Computed values

MoNb2TaC4 [Pmmm] | GGA-PBEsol | density of states within about 0.2 eV of the Fermi energy 0.405 states/eV per atom | polycrystalline shear modulus in the Voigt-Reuss-Hill approximation 207.9 GPa | VRH Young's modulus 516.7 GPa | Poisson's ratio ν_H in the Hill approximation 0.243 | isotropic aggregate V_P 7.887 km/s | isotropic aggregate V_S 4.598 km/s
HfO2 [Pa-3] | LDA | volume per atom 11 Å³ per atom; vs measured: HfO2 (P21/c): volume = 11.53 Å³/atom (diffraction)
ZrV2C [Cmcm] | GGA-PBEsol | frequency of the lowest Γ-point optical mode (negative values denote imaginary frequencies) 155.2 cm-1 | electron-phonon coupling parameter 0.332 | electron mean free path λ (300 K) 4.492 nm
V2PdAsS4 [P-3m1] | PET-MAD-S 1.6 (machine-learned potential) | bulk modulus B 100 GPa
Si6CSn3Ge2 [C2] | LDA (remark: doubtful: it includes the strain energy of another functional's geometry) | E_mix (ref. Si6CGe5 and Si6CSn5, both C2) 51.33 meV per atom
In6AlAs6Sb [R3m], lattice parameters set to In6AlP6Sb values | GGA-PBEsol | frequency of the lowest Γ-point optical mode (negative values denote imaginary frequencies) 15.79 cm-1
YNaSSe [Cmmm] | HSE | volume per atom 24 Å³ per atom
Mn2AlGe [I4mm] | HSE (remark: doubtful: the average over energy may be far from the value at the Fermi level itself, and can even change the other way) | density of states within about 0.2 eV of the Fermi energy 0.242 states/eV per atom
Y2SeH4 [R-3m] | r2SCAN-L | formation energy from the elements -1.1 eV atom⁻¹
HfZr2TiN4 [P-6m2] | GGA-PBEsol (remark: without LO-TO splitting) | top zone-centre optical mode 666 cm-1
CaBr3 [P-1] | LDA | calculated band-gap energy 2.0 eV
Nb2VAlN2 [Imm2] | HSE | calculated band-gap energy 0.0 eV